DFT results

HfMn2Pd9 (R-3m) by DFT-PBE -> lattice constant a 5.636 Å, lattice constant c 20.33 Å
InB2AlN4 (P-4m2) by MACE-MPA-0 (machine-learned potential) -> lowest optical phonon at the zone centre (negative if imaginary) 130.3 cm⁻¹
Ca2MnNiO6 (P4/mmm) by DFT-PBEsol -> volume 10 Å³ per atom
LiBiO3 (R-3c) by DFT-PBEsol -> calculated smallest direct gap 0.791 eV; vs experiment: LiBiO3 (Pccn): optical gap = 1.8 eV (diffuse reflectance)
κ-Fe3AlC (Pm-3m) by DFT-PBE -> density of states within about 0.2 eV of the Fermi level 0.919 states/eV per atom, spin polarisation near the Fermi level -58.15 %, largest spin moment on one atom 1.075 μB
In3Al4P5As2 (Cm), sheared by +3.6% between the [001] and [010] axes by DFT-PBE (remark: doubtful) -> hole mass (harmonic mean over directions) 0.258 m_e
PbCdSeTe (Amm2), at a pressure of 2 GPa by DFT-PBEsol -> volume 27 Å³ per atom
Tl4TiSnF12 (P-3m1) by HSEsol -> calculated smallest direct gap 4.915 eV
hcp Cd by DFT-PBE (remark: doubtful) -> mean Fermi velocity 13.41 10⁵ m/s
MnCoNi6 (P4/mmm) by DFT (r2SCAN) -> magnetic moment 1.3 μB per atom
LiVO2 (R-3m) by DFT (r2SCAN) -> calculated band gap 0.0 eV
trigonal Mg3Sb2, -2% isotropic strain within the (10-10) plane by PW91 -> lowest optical phonon at the zone centre (negative if imaginary) 76.32 cm⁻¹
MgGeO2 (P4mm) by rev-vdW-DF2 -> calculated band gap 0.9 eV
Sc3InN4 (R-3m) by PET-OMat-S (machine-learned potential) -> volume 12 Å³ per atom
HoNi10Si2 (P4/nmm) by DFT-PBE -> volume 12 Å³ per atom; vs experiment: volume = 11.98 Å³/atom (diffraction)
Ga2AlAsSb2 (P3m1) by DFT-PBE -> lattice constant a 4.301 Å, lattice constant c 10.50 Å, density 4.786 g/cm³, mean distance to the nearest neighbour 2.589 Å
WO (Pm-3m) by MACE-MPA-0 (machine-learned potential) -> volume 14 Å³ per atom
vacancy-ordered double perovskite K2SeBr6 by PBE+D3(BJ) -> volume 31 Å³ per atom; vs experiment: volume = 30.91 Å³/atom (diffraction)
Rb2AgInBr6 (Fm-3m), -1.2% isotropic strain within the (001) plane by PET-OMat-S (machine-learned potential) -> energy relative to the unstrained cell 1.241 meV/atom, mean in-plane stress, positive in tension -0.500 GPa
rock-salt ScN (Fm-3m), +1.12% shear strain between [110] and [001] by DFT (r2SCAN) -> energy relative to the unstrained cell 0.801 meV/atom, shear stress 1.996 GPa
L21 ScAg2In by rVV10 -> density of states within about 0.2 eV of the Fermi level 0.418 states/eV per atom, mean Fermi velocity 6.037 10⁵ m/s
orthorhombic ZnGeN2 by DFT-PBE -> electron effective mass 0.17 electron masses
Pb2SnTiO6 (Pmm2) by DFT-PBEsol -> hole mass (harmonic mean over directions) 0.556 m_e
HgPtP (P4/nmm), at a pressure of 1.5 GPa by DFT-PBE -> density of states within about 0.2 eV of the Fermi level 0.469 states/eV per atom